BiRhRuO6 in Cc by r2SCAN+rVV10 -> volumetric mass density 8.16 g/cm3, ΔE vs. competing phases 31 meV per atom, E_coh 4.71 eV per atom, D(EF) 0.20 per eV per atom
La2MoO6 in P-3c1, #165 by SCAN -> heat of formation -3.08 eV per atom
NiFeHTeO6 in P21 by r2SCAN+U -> heat of formation -1.33 eV per atom
SrLa in P-3 by r2SCAN meta-GGA (remark: the magnetic order is undecided) -> net magnetic moment μ 0.14 μB per atom
Ag4Se in Pmn21, #31 by r2SCAN+rVV10 -> heat of formation -0.06 eV per atom
Sn2VO5 in C2/c by r2SCAN+U+rVV10 -> volumetric mass density 6.15 g/cm3, ΔE vs. competing phases 18 meV per atom
IrAsO5 in P-1, #2 by r2SCAN+rVV10 -> atomic volume 9.9 Å³ per atom
CuNiO2 in I41/amd, #141 by r2SCAN+U -> net magnetic moment μ 0.00 μB per atom
CaV5O7 in P21, #4 by r2SCAN+U -> maximum atomic magnetic moment μ_max 2.10 Bohr magnetons, μ0M 0.00 T, energy of the lowest non-ferromagnetic order relative to the ferromagnetic state -162 meV per magnetic atom
Ca3Fe4Sn13 in Pm-3n, double counting: fixed, bands: pbesol, kelvin: 600 by PBEsol+DMFT at 600 K with a fixed double counting, paramagnetic -> DMFT gap in the paramagnetic phase 0.0 eV, correlation-induced mass enhancement calculated with DMFT 2.21, DMFT electronic specific heat coefficient per formula unit 121.0 mJ/(mol K²), maximum persistent local magnetic moment along one axis in the paramagnetic state (DMFT) 1.12 Bohr magnetons, largest instantaneous local magnetic moment along one axis from DMFT 1.98 Bohr magnetons
LaPt5Al2 in I4/mmm, #139 by r2SCAN meta-GGA -> net magnetic moment μ 0.00 μB per atom
(0 0 1)-oriented V3B4 surface in Immm, #71 by r2SCAN meta-GGA -> surface energy 3.80 J/m^2
SrCaAgF5 in Immm by r2SCAN meta-GGA -> atomic volume 14.5 Å³ per atom
CuPt-ordered InGaP2 in R3m by DD-RSH-CAM with spin-orbit coupling -> calculated smallest vertical gap relative to the band gap Eg, both from DD-RSH-CAM 0.00 eV
Ag2InSbO6 in Pn-3, #201 by r2SCAN+rVV10 -> atomic volume 12.0 Å³ per atom
K4HgP2 in R-3m by r2SCAN+rVV10 -> atomic volume 35.0 Å³ per atom; vs experiment: volume 35.78 Å³/atom (diffraction)
YTi2O5 in Pmn21 by r2SCAN+U -> bulk modulus B0 103 GPa
Sn2Mo3O8 in R3m, no spin by r2SCAN+rVV10 -> atomic volume 14.7 Å³ per atom
SiB10P10 in I41md, #109 by r2SCAN meta-GGA -> modulus of rigidity (G) 164 GPa, modulus of elasticity 370 GPa
YFe5O8 in F-43m, #216 by r2SCAN meta-GGA -> atomic volume 11.4 Å³ per atom
Li2CuNbS4 in I-4, #82 by r2SCAN meta-GGA -> ΔE vs. competing phases 30 meV per atom
FeReF7 in Fmmm, #69 by r2SCAN+U+rVV10 -> net magnetic moment μ 0.00 μB per atom
TcMn2B in I-4, #82, double counting: fixed, bands: pbesol, kelvin: 600 by PBEsol+DMFT at 600 K with a fixed double counting -> magnetic-ion character at the poorer band edge in DMFT, set to 0 if gapless or if a wide band determines the gap 0.00 %
Sc2ZrCo in Cmcm by r2SCAN meta-GGA -> bulk modulus B0 78 GPa
LuFeC in P42/mmc, #131 by DFT (PBEsol) -> modulus of rigidity (G) 69 GPa, modulus of elasticity 179 GPa
Mn3RhN in Amm2, #38 by r2SCAN meta-GGA -> maximum atomic magnetic moment μ_max 3.91 Bohr magnetons, μ0M 0.00 T, magnitude of the spin polarization at the Fermi level 0.00 %
Al4Si2C5 in R-3m, #166 by r2SCAN+rVV10 -> atomic volume 11.0 Å³ per atom
Ni2MnO2(BO3) in Pbam by r2SCAN+U -> heat of formation -1.90 eV per atom
NaAlGe2P4 in I-4, #82 by HSE06 hybrid DFT -> calculated lowest direct bandgap 1.60 eV, volumetric mass density 3.04 g/cm3
In3AsS6 in R-3m, #166 by r2SCAN+rVV10 -> net magnetic moment μ 0.00 μB per atom
Ti2MoAs5 in Cm by r2SCAN+rVV10 -> heat of formation -0.57 eV per atom
V2Fe2C3 in C2/m by r2SCAN meta-GGA -> maximum atomic magnetic moment μ_max 2.15 Bohr magnetons, μ0M 0.00 T, magnitude of the spin polarization at the Fermi level 0.00 %, energy of the lowest non-ferromagnetic order relative to the ferromagnetic state -105 meV per magnetic atom